Computed values

| Formula | Space group | System | Theory | Remark | Result | experiment |
|---|---|---|---|---|---|---|
| CaF2-type platinum dialuminide | - | - | GGA-PBEsol | - | enthalpy of formation -0.88 eV/atom | formation enthalpy -252 kJ/mol, or -0.8706 eV/atom (quoted from the de Boer and Pretorius compilations) |
| wurtzite ZnO | P63mc | +2.4% uniaxial strain along [0001] | HSEsol | - | theoretical energy gap 2.23 eV | unstrained ZnO (wurtzite, P63mc): band gap 3.4 eV (300 K) |
| Au4MgGe | P-6m2, No. 187 | - | SevenNet-l3i5 (machine-learned potential) | - | enthalpy of formation -0.21 eV/atom | - |
| In2GaAlSb4 | P3m1, No. 156 | (11-20) plane strained biaxially by -3.6% | SevenNet-0 (machine-learned potential) | - | atomic volume 32.2 Å^3/atom | - |
| LiCaSb | P4/nmm, No. 129 | - | GGA-PBEsol | doubtful | total (electronic + ionic) dielectric constant 19.1 | - |
| AgAl3 | C2/m, No. 12 | - | GGA-PBEsol | - | theoretical energy gap 0.00 eV | - |
| Fe2Ni | P-3m1, No. 164 | (0001) plane strained biaxially by -2.4% | EAM (force field) | - | atomic volume 10.6 Å^3/atom | - |
| high tridymite (silicon dioxide) | - | +4.5% [1-100]/[11-20] shear strain | GGA-PBEsol | doubtful | reciprocal of the direction-averaged inverse hole effective mass 1.508 m₀ | - |
| PbGeTi2O6 | P4/mmm, No. 123 | - | HSE06 hybrid DFT | - | theoretical energy gap 2.96 eV | - |
| Ni (nickel) | Fm-3m, No. 225 | - | GGA-PBE | - | Debye characteristic temperature from elastic data 490.3 K | Debye temperature 450 K (calorimetric, low-temperature limit) |
| ordered Hg0.5Zn0.5S | P3m1, No. 156 | - | Stillinger-Weber (force field) | - | atomic volume 22.3 Å^3/atom | - |
| CoRu2Ni | P-6m2, No. 187 | - | GGA-PBE | - | density 10.69 g cm⁻³; mean nearest-neighbor separation 2.545 Å; a 2.643 Å; length of lattice vector c 8.211 Å; average distance from the Co site to its 12 nearest neighbors 2.588 Å | - |
| orthorhombic magnesium silicon nitride | Pna21, No. 33 | +2% [100] uniaxial strain | r2SCAN meta-GGA | - | theoretical energy gap 4.33 eV | unstrained MgSiN2 (Pna21): band gap 5.6 eV (X-ray emission and absorption) |
| Ba3HfTi2O9 | P4mm, No. 99 | (001) plane strained biaxially by -3.6% | RPBE | - | theoretical energy gap 1.69 eV | - |
| Ag2Ge2O3 | R-3m | at 6 GPa | r2SCAN meta-GGA | - | theoretical energy gap 1.25 eV | - |
| ordered Pt2Si0.25Ge0.75 | P-6m2, No. 187 | pressure: 2.5 GPa | GGA-PBEsol | - | DOS within ~0.4 eV of EF 0.448 states/eV per atom | - |